First-principles data

InSbS4 in P2/m / SevenNet-l3i5+D3(BJ) (machine-learned potential) / volume per atom 21.7 Å3/atom
PtTe2 in Fd-3m / DFT (PBEsol) / v_L (polycrystal) 2.413 km/s / transverse acoustic velocity v_T in polycrystalline form 1.262 km/s / elastic Debye temperature θ_D 137.6 K
L12 TaIr3 in Pm-3m, at 6 GPa / hybrid DFT (HSE06) / volume per atom 14.4 Å3/atom [measured: TaIr3 (Pm-3m) at ambient pressure: volume 14.67 Å³/atom (diffraction)]
tetragonal BaPt2In2 in I4/mmm / DFT (r2SCAN) / computed band-gap energy 0.00 eV